DFT results

| formula | space group | system | method | remark | result | expt. |
|---|---|---|---|---|---|---|
| zincblende MgSe | - | silicon incorporated on the magnesium sublattice, 3.7% Si | DD-r2SCANH | - | theoretical largest gap near EF 2.571 eV; theoretical ε(lowest unoccupied) − ε(highest occupied) 2.571 eV | undoped MgSe (zincblende, F-43m): band gap = 4.0 eV |
| AlAs | P4_2/mnm, no. 136 | selenium incorporated on the arsenic sublattice, 1 in 16 | PBEsol | - | theoretical largest gap near EF 1.234 eV; theoretical ε(lowest unoccupied) − ε(highest occupied) 0.000 eV | undoped AlAs (F-43m): band gap = 2.16 eV |
| Fr2Zn2Te3 | P-1 | Bi substituting for Te (3-fold site), 1 in 15 | HSE06 | doubtful: a missing or small moment may come from starting with too little spin, or none | theoretical largest gap near EF 1.252 eV; theoretical ε(lowest unoccupied) − ε(highest occupied) 0.000 eV | - |
| Ba2RuO2Se2 | C2/m, no. 12 | arsenic incorporated on the selenium sublattice, 25% As | r2SCAN | doubtful: the cells may differ in a second way, such as a distortion that only some of them made, so their differences needn't come from the stated change | theoretical largest gap near EF 0.374 eV; theoretical ε(lowest unoccupied) − ε(highest occupied) 0.374 eV | - |
| La2CN3Cl | Cmmm | - | DD-r2SCANH | - | theoretical largest gap near EF 3.388 eV; theoretical ε(lowest unoccupied) − ε(highest occupied) 3.388 eV | - |
| MgCdZnTe3 | Imm2, no. 44 | - | revTPSS | - | theoretical largest gap near EF 1.476 eV; theoretical ε(lowest unoccupied) − ε(highest occupied) 1.476 eV | - |
| MgAs2 | I4_122, no. 98 | beryllium incorporated on the magnesium sublattice, 1 in 16 | PBEsol | - | theoretical largest gap near EF 0.755 eV; theoretical ε(lowest unoccupied) − ε(highest occupied) 0.755 eV | - |
| ferroelectric LiTaO3 | R3c | P substituting for O, 1 in 24 | PBEsol0 | - | theoretical largest gap near EF 2.468 eV; theoretical ε(lowest unoccupied) − ε(highest occupied) 2.468 eV; total magnetic moment per cell 1 μ_B; largest local spin magnetic moment μ_spin 0.419 μ_B | undoped LiTaO3 (R3c): band gap = 4.7 eV |
| CsCdN3O6 | R3, no. 146 | - | GW (G₀W₀@r2SCAN) | - | theoretical largest gap near EF 5.701 eV; theoretical ε(lowest unoccupied) − ε(highest occupied) 5.701 eV | - |
| Al4ZrTiO10 | Amm2 | neutral Al vacancy (site 1 of 2), 48-atom cell | HISS | - | theoretical largest gap near EF 3.587 eV; theoretical ε(lowest unoccupied) − ε(highest occupied) 3.587 eV; total magnetic moment per cell 3 μ_B; largest local spin magnetic moment μ_spin 0.801 μ_B | - |
| monoclinic ZrO2 | P21/c | Pt substituting for Zr, 1 in 8 | RS-DDH | - | theoretical largest gap near EF 4.134 eV; theoretical ε(lowest unoccupied) − ε(highest occupied) 4.134 eV | undoped ZrO2 (P21/c): band gap = 5.5 eV |
| CaWO4 | C2/c | - | LDA | - | theoretical largest gap near EF 4.094 eV; theoretical ε(lowest unoccupied) − ε(highest occupied) 4.094 eV | - |
| Hg2Zn5Te7 | I-4m2, no. 119 | - | MVS | - | theoretical largest gap near EF 2.005 eV; theoretical ε(lowest unoccupied) − ε(highest occupied) 2.005 eV | - |
| Y3Sc2InN6 | C2, no. 5 | calcium incorporated on the yttrium sublattice (site 1 of 3), 1 in 9 | HSE06 | - | theoretical largest gap near EF 1.855 eV; theoretical ε(lowest unoccupied) − ε(highest occupied) 0.000 eV | - |
| Ag2HgGeS3Te | Cm, no. 8 | - | HISS | - | theoretical largest gap near EF 1.297 eV; theoretical ε(lowest unoccupied) − ε(highest occupied) 1.297 eV | - |
| chalcopyrite CdGeAs2 | I-42d, no. 122 | ruthenium incorporated on the germanium sublattice, 1 in 8 | HISS | - | theoretical largest gap near EF 1.198 eV; theoretical ε(lowest unoccupied) − ε(highest occupied) 1.198 eV | undoped CdGeAs2 (I-42d): band gap = 0.52 eV (298 K) |
| orthorhombic Cd2SnO4 | - | selenium incorporated on the oxygen sublattice (5-fold site), 1 in 16 | evGW@r2SCAN | - | theoretical largest gap near EF 1.151 eV; theoretical ε(lowest unoccupied) − ε(highest occupied) 1.151 eV | - |
| Cs2Mn3Se4 | Ibam, no. 72 | - | HISS | not the ground state | theoretical largest gap near EF 2.892 eV; theoretical ε(lowest unoccupied) − ε(highest occupied) 2.892 eV; largest local spin magnetic moment μ_spin 4.618 μ_B | - |
| Rb2Sb2Al2O7 | P-3m1, no. 164 | chlorine incorporated on the oxygen sublattice (5-fold site), 1 in 14 | optB86b-vdW | - | theoretical largest gap near EF 1.996 eV; theoretical ε(lowest unoccupied) − ε(highest occupied) 0.497 eV | - |
| Sn2GeSeTe2 | P3m1, no. 156 | bismuth incorporated on the selenium sublattice (next to 6 Sn), 1 in 6 | MS1 | - | theoretical largest gap near EF 0.237 eV; theoretical ε(lowest unoccupied) − ε(highest occupied) 0.000 eV | - |
| Sr4SbBr5 | C2/m, no. 12 | - | HSE06 | - | theoretical largest gap near EF 2.222 eV; theoretical ε(lowest unoccupied) − ε(highest occupied) 2.222 eV | - |
| Rb2LaBiS4 | P2/m | neutral Bi-on-La antisite, 32-atom cell | HSE06 | - | theoretical largest gap near EF 2.527 eV; theoretical ε(lowest unoccupied) − ε(highest occupied) 2.527 eV | - |
| Pb7SnSe8 | P-1, no. 2 | neutral lead vacancy (site 3 of 4), 32-atom cell | HSE06 | - | theoretical largest gap near EF 0.702 eV; theoretical ε(lowest unoccupied) − ε(highest occupied) 0.702 eV | - |
| CaS2O6 | - | scandium incorporated on the calcium sublattice in a sheet, 1 in 4 | HSE06 | - | theoretical largest gap near EF 5.410 eV; theoretical ε(lowest unoccupied) − ε(highest occupied) 1.962 eV; total magnetic moment per cell 1 μ_B; largest local spin magnetic moment μ_spin 0.705 μ_B | - |